DFT-PBEsol run on gallium aluminum nitride (GaAl2N3) [P3m1] finished: calculated band-gap energy = 2.9 eV; vs experiment: GaAl2N3 (alloy, P63mc): band gap 4.87 eV (film, optical transmittance and reflectance)
DFT-PBEsol run on CaMg2SbAs [P-3m1], 2 + 2 superlattice finished: calculated band-gap energy = 0.9 eV
PBEsol0 run on B2 rubidium chloride finished: calculated band-gap energy = 7.1 eV; vs experiment: RbCl (NaCl type, Fm-3m): band gap 8.2 eV
PBEsol+D3(BJ) run on ordered Mg0.5Hg0.5 [Pm-3m] finished: calculated band-gap energy = 0.0 eV; vs experiment: band gap 0 eV (B2, CsCl type, a metal, no gap)
HSE06@PBE run on ZnCO3 [R-3c], on the lattice of CdCO3 finished: calculated band-gap energy = 4.3 eV
B3LYP run on α-germanium telluride [R3m], ε_biax = +2% in the (0001) plane finished: calculated band-gap energy = 1.4 eV; vs experiment: unstrained GeTe (distorted rock salt, R3m): band gap 0.6 eV
GW (G0W0@PBE) run on calcium carbide-I finished: calculated band-gap energy = 3.2 eV
AM05 run on 3C-silicon carbide [F-43m] finished: calculated band-gap energy = 1.2 eV; vs experiment: band gap 2.3 eV (β, sphalerite, 298 K)